When Eu2O2Te (No. 139) is calculated with r2SCAN meta-GGA, the net magnetization is 2.44 μB per atom.

We ran r2SCAN+rVV10 on the (010) surface of LaIr (Cmcm) and found that its surface energy is 0.98 J/m².

When Rb3K5Nb8N16 (No. 1) is calculated with r2SCAN meta-GGA, the volumetric mass density is 3.88 g cm⁻³, the energy above the lowest-energy combination of other phases is 7 meV atom⁻¹ and the cohesive energy Ec is 5.20 eV per atom.

When Ag11Sb (No. 12) is calculated with r2SCAN meta-GGA, the volumetric mass density is 10.01 g cm⁻³, the energy above the lowest-energy combination of other phases is 27 meV atom⁻¹, the cohesive energy Ec is 2.81 eV per atom and the Fermi-level density of states is 0.25 per eV per atom.

We ran r2SCAN, against HSE06's band edges on a substitutional arsenic impurity at the selenium site in NaAlSe2 (No. 140) and found that its donor depth below Ec is 2.24 eV, its dopant acceptor ionisation energy (Ea − Ev) is 1.21 eV and its deepest defect level measured from the nearest band edge is 1.21 eV.

When sinoite (disilicon dinitride oxide) is calculated with r2SCAN meta-GGA, the atomic volume is 11.9 Å^3/atom. Measurements on it find a volume of 11.81 Å³/atom (diffraction).

We ran VASP (HSE06) on NV⁻ in diamond at (+1, +0.5, 0)% strain and found that its D_ZFS is 3210 MHz, its transverse ZFS E is 11.6 MHz, its isotropic hyperfine coupling of ¹³C at C1 is 111 MHz and its dipolar part b of the ¹³C hyperfine tensor at C1 is 28.2 MHz.

We ran r2SCAN meta-GGA on PrCo2Ga5 (No. 71) and found that its atomic volume is 16.6 Å^3/atom.

When LuCu2InO4 (No. 187) is calculated with r2SCAN meta-GGA, the atomic volume is 14.1 Å^3/atom.

When SrYPd6 (No. 123) is calculated with r2SCAN meta-GGA, the volumetric mass density is 9.45 g cm⁻³, the energy above the lowest-energy combination of other phases is 80 meV atom⁻¹, the cohesive energy Ec is 4.45 eV per atom and the Fermi-level density of states is 0.50 per eV per atom.

When Pr2O2Te (I4/mmm) is calculated with the free ion's multiplets, the effective magnetic moment of the free f ion at 300 K is 3.6 μB.

When YSiCl5 (No. 12) is calculated with HSE06 hybrid DFT, the calculated minimum vertical gap between the valence and conduction bands is 4.40 eV.